DFT results

C in R-3m, sheet, 5 layers by rev-vdW-DF2 -> work function 4.45 eV; vs experiment: C (graphene monolayer, P63/mmc): work function 4.4 eV (monolayer, UPS)
TiSn3S8 in #166, arsenic dopant on a sulfur site (next to 2 Sn and 1 Ti), sublattice concentration 1/16 by PBEsol (remark: doubtful) -> net spin moment of the cell 0.129 μB, largest spin moment on one atom 0.038 μB
IrSn2 in Fm-3m by optB88-vdW -> density of states within about 0.4 eV of the Fermi level 0.445 states/eV per atom
A-type Y2O3 (0001) surface in #164, thickness t = 17.3 Å by MACE-MPA-0+D3(BJ) (machine-learned potential) -> surface energy 1.08 J/m2; vs experiment: Y2O3 (cubic, Ia-3): mean surface energy 1.66 J/m² (surface enthalpy)
Ni6CuIn3Au2 in #25 by PET-OMat-S (machine-learned potential) (remark: doubtful: the cell and its end members may not have kept one structure) -> energy of mixing from Ni6CuIn5 and Ni6CuAu5 in the Pmm2 structure -9.064 meV/atom
TlIn in Imma, (110) surface, 11.3 Å film by PBE -> surface energy 0.26 J/m2
BaZnAsF in #129, neutral arsenic monovacancy, 32-atom cell, μi = μi(pure element) by r2SCAN+D4 (remark: doubtful: it includes the strain energy of another functional's geometry) -> formation energy 3.06 eV
GaAlPSb (11-20) surface in #160, thickness t = 8.3 Å by PBE+D3 -> ionization energy 5.02 eV
AuSb2GaTe5 in P3m1, neutral Te vacancy (site 4 of 5), 36-atom cell, from the pure elements by r2SCAN+rVV10 (remark: doubtful: it includes the strain energy of another functional's geometry) -> formation energy 1.62 eV
ZrMoIr2Si2 (0 1 0) surface in #26, thickness t = 21.7 Å by r2SCAN+rVV10 (remark: doubtful: it includes the strain energy of another functional's geometry) -> surface energy 2.95 J/m2
SnCu, film with its surfaces parallel to the (10-10) planes, approximately 11 Å thick, with Pd on the outermost Sn sites by LDA (remark: doubtful) -> density of states within about 0.2 eV of the Fermi level 0.380 states/eV per atom
CuP2 (0 0 1) surface in #14, thickness t = 13.7 Å by PBEsol -> surface energy 1.34 J/m2
wurtzite InAs by r2SCAN+SOC (remark: doubtful: it includes the strain energy of another functional's geometry) -> formation energy -0.39 eV/atom; vs experiment: InAs (F-43m): formation enthalpy -58.6 kJ/mol (298 K)
α-HgS by PET-OMAD-S+D3(BJ) (machine-learned potential) -> volume 21.5 Å³/atom; vs experiment: volume 23.55 Å³/atom (diffraction)
NaCaHSiO4 in #4, neutral interstitial sodium, 32 atoms per supercell by PBEsol -> largest shift of a host atom 1.267 Å
ordered Mg0.5Cd0.5F2 in #123, neutral antisite magnesium on the cadmium sublattice, 24 atoms per supercell by HSE06 -> theoretical widest gap near the Fermi level 6.208 eV, theoretical gap between filled and empty levels 6.208 eV
orthorhombic MgSiN2 (0 1 0) surface, thickness t = 6.5 Å by PBEsol -> surface energy 2.11 J/m2
ZrSiC2 in Cm by PET-MAD-S 1.6 (machine-learned potential) -> volume 12.9 Å³/atom
ScInSiGeO7 in #1, neutral interstitial germanium, 33 atoms per supercell by PBEsol -> largest shift of a host atom 1.397 Å
Cd2SeTe in P3m1, (11-20) surface, 9.1 Å film by RPBE -> electron affinity 3.97 eV
Hf4S5ClSe2 in #8, near configuration by r2SCAN (remark: doubtful: it includes the strain energy of another functional's geometry) -> interaction energy of the pair (negative for attraction) 0.002 eV
Tl4HF3, freestanding sheet by HSE03 (remark: doubtful) -> ionization energy 4.66 eV
TiNbAlC in P-3m1 by PBE -> density of states within about 0.4 eV of the Fermi level 0.339 states/eV per atom
ordered Cd0.5Zn0.5S in #156, neutral cadmium monovacancy, 36-atom cell, μi = μi(pure element) by PBEsol (remark: doubtful: it includes the strain energy of another functional's geometry) -> formation energy 3.91 eV